Simulation summary

PBE gives CrHfN (Cmmm) a lattice parameter a of 6.457 Å, a unit-cell parameter b of 7.708 Å, a unit-cell edge length c of 3.017 Å, a ρ of 10.82 g/cc, a mean nearest-neighbour distance of 2.050 Å and a min. Hf–1NN distance of 2.220 Å.
PBE gives CoTe₂Zn (P3m1) (ε_biax = +1.5% in the (112̄0) plane) a lattice parameter a of 4.255 Å, a unit-cell edge length c of 7.112 Å, a ρ of 5.736 g/cc, a mean nearest-neighbour distance of 2.587 Å, a min. Zn–1NN distance of 2.650 Å and a maximum first-shell bond length around zinc of 2.702 Å.
LDA predicts that wurtzite aluminium antimonide (ε_biax = +1.5% in the (0001) plane) has a lattice parameter a of 4.386 Å, a unit-cell edge length c of 7.065 Å, a ρ of 4.197 g/cc, a mean nearest-neighbour distance of 2.666 Å, a min. Sb–1NN distance of 2.666 Å and a maximum first-shell bond length around antimony of 2.676 Å. As measured, unstrained AlSb (cubic, F-43m) has a density of 4.26 g/cm³ (298 K).
r2SCAN+D3(BJ) predicts that MoTe2 (P21/m) has a lattice parameter a of 6.321 Å, a unit-cell parameter b of 3.494 Å, a unit-cell edge length c of 14.00 Å, a ρ of 7.556 g/cc, a mean nearest-neighbour distance of 2.733 Å and an interaxial angle β in the conventional cell of 93.04 deg. In experiments on it, a = 6.328, b = 3.477 Å (1T' monoclinic, 300 K, monoclinic setting, neutron powder diffraction, on the paper's own axes) and the density is 7.67 g/cm³ (β, monoclinic).
PBEsol predicts that antiperovskite ClNa₃O has a lattice parameter a of 4.482 Å, a ρ of 2.220 g/cc, a mean nearest-neighbour distance of 2.427 Å, a min. O–1NN distance of 2.241 Å and a maximum first-shell bond length around oxygen of 2.241 Å. As measured, it has a = 4.496 Å (antiperovskite).
PBEsol gives GeIrNiSi (Pmn2₁) a lattice parameter a of 3.507 Å, a unit-cell parameter b of 5.297 Å, a unit-cell edge length c of 5.934 Å, a ρ of 10.59 g/cc, a mean nearest-neighbour distance of 2.382 Å and a min. Ge–1NN distance of 2.404 Å.
PBEsol gives GeMg₂O₆Ti (R3) (-0.8% [0001] uniaxial strain) a lattice parameter a of 5.024 Å, a unit-cell edge length c of 13.65 Å, a ρ of 4.424 g/cc, a mean nearest-neighbour distance of 1.902 Å, a min. Ge–1NN distance of 1.852 Å and a maximum first-shell bond length around germanium of 1.990 Å.
PBE gives CrMoSb₄ (P2) a lattice parameter a of 6.150 Å, a unit-cell parameter b of 3.294 Å, a unit-cell edge length c of 7.006 Å, a ρ of 7.430 g/cc, a mean nearest-neighbour distance of 2.728 Å and an interaxial angle β in the conventional cell of 90.28 deg.